Simulation summary

Q: What does r2SCAN+U give for MnFeO<sub>2</sub>(OH)<sub>2</sub> in P2<sub>1</sub>, monoclinic?
A: The formation energy is -1.6 eV/atom.

Task: estimate the r2SCAN+D4 result for ZnSeO<sub>3</sub>·H<sub>2</sub>O in Ama2, orthorhombic.
Answer: formation energy -1.2 eV/atom
In experiments on ZnSeO3(H2O) (P21/c), the formation enthalpy is -931.01 kJ/mol (single crystal, 298 K, solution calorimetry).

Task: estimate the DFT-PBE result for hafnium oxysulfide (HfOS) in P4/nmm, tetragonal.
Answer: formation energy -2.5 eV/atom

Q: What does DFT (r2SCAN) give for Li3Be2Ga2F13 in P3?
A: The formation energy is -3.1 eV/atom.

Q: What does DFT (r2SCAN) give for KOsSbO<sub>6</sub> in Imma, orthorhombic?
A: The formation energy is -1.4 eV/atom.

Task: estimate the DFT (r2SCAN) result for ordered Hf<sub>0.25</sub>Zr<sub>0.75</sub>O<sub>2</sub> in I-42m, tetragonal.
Answer: formation energy -3.7 eV/atom

Q: What does r2SCAN+D4 give for SiH<sub>2</sub>Te in P2<sub>1</sub>/c, monoclinic?
A: The formation energy is 0.0 eV/atom.

Task: estimate the r2SCAN+rVV10 result for Pb<sub>3</sub>AlF<sub>9</sub>·H<sub>2</sub>O in P-1, triclinic.
Answer: formation energy -2.7 eV/atom

Q: What does DFT (r2SCAN) give for Li2NiF4 in P2?
A: The formation energy is -2.7 eV/atom.

Task: estimate the r2SCAN+D4 result for YCuTeS in P2<sub>1</sub>/c, monoclinic.
Answer: formation energy -1.4 eV/atom

Task: estimate the DFT-PBE result for Ge<sub>3</sub>Te<sub>2</sub>Se in P3m1, trigonal.
Answer: formation energy -0.1 eV/atom

Q: What does DFT (r2SCAN) give for lithium metaplumbate (Li<sub>2</sub>PbO<sub>3</sub>) in C2/c, monoclinic?
A: The formation energy is -1.6 eV/atom.

Task: estimate the r2SCAN+U result for NiMnO2(OH) in Cmc21.
Answer: formation energy -1.5 eV/atom

Task: estimate the DFT (r2SCAN) result for SrCr<sub>3</sub>O<sub>4</sub> in Pm-3n, cubic.
Answer: formation energy -2.2 eV/atom

Q: What does DFT-PBE give for MnNiIr in Imm2?
A: The formation energy is -0.1 eV/atom.

Q: What does r2SCAN+rVV10 give for BaYCuTe3 in Cmcm?
A: The formation energy is -1.5 eV/atom.

Task: estimate the DFT (r2SCAN) result for NiCuBe<sub>2</sub> in Fm-3m, cubic.
Answer: formation energy -0.3 eV/atom

Q: What does DFT (r2SCAN) give for Sr<sub>3</sub>H<sub>5</sub> in P6<sub>3</sub>/mcm, hexagonal (NM calculation)?
A: The formation energy is -0.5 eV/atom.

Task: estimate the DFT (r2SCAN) result for BaMnRuP<sub>2</sub> in P4/nmm, tetragonal.
Answer: formation energy -1.1 eV/atom

Task: estimate the DFT (r2SCAN) result for Cs<sub>2</sub>LiCuCl<sub>4</sub> in C2, monoclinic.
Answer: formation energy -1.8 eV/atom

Q: What does DFT (r2SCAN) give for Li2GeO3 in Pnma?
A: The formation energy is -2.1 eV/atom.

Task: estimate the DFT (r2SCAN) result for γ-calcium orthogermanate.
Answer: formation energy -2.8 eV/atom

Task: estimate the DFT (r2SCAN) result for ZrCoAs in P6<sub>3</sub>mc, hexagonal.
Answer: formation energy -0.8 eV/atom

Q: What does DFT-PBE give for CsCa<sub>2</sub>Au<sub>2</sub> in I4/mmm, tetragonal?
A: The formation energy is -0.4 eV/atom.

Q: What does r2SCAN+D4 give for GaH2(BH4) in P21?
A: The formation energy is 0.0 eV/atom.

Q: What does r2SCAN+rVV10 give for RbSb in P2<sub>1</sub>2<sub>1</sub>2<sub>1</sub>, orthorhombic?
A: The formation energy is -0.6 eV/atom.
Experimentally, it has a formation enthalpy of -100 kJ/mol, or -0.5182 eV/atom (298.15 K, National Bureau of Standards selected value).

Task: estimate the r2SCAN+U result for KMnO₂ in Pmc2₁.
Answer: formation energy -1.9 eV/atom

Q: What does DFT-PBE give for sodium cyanate (NaOCN) in Pnma, orthorhombic?
A: The formation energy is -0.9 eV/atom.

Task: estimate the DFT (r2SCAN) result for BaPd in Cmcm, orthorhombic.
Answer: formation energy -0.6 eV/atom

Task: estimate the DFT (r2SCAN) result for YGe2 in I41/amd.
Answer: formation energy -0.6 eV/atom

Q: What does DFT (r2SCAN) give for Ba<sub>2</sub>LuPaO<sub>6</sub> in I4/m, tetragonal?
A: The formation energy is -3.6 eV/atom.

Task: estimate the DFT (r2SCAN) result for Rb<sub>2</sub>OsO<sub>4</sub> in P-62m, hexagonal.
Answer: formation energy -1.5 eV/atom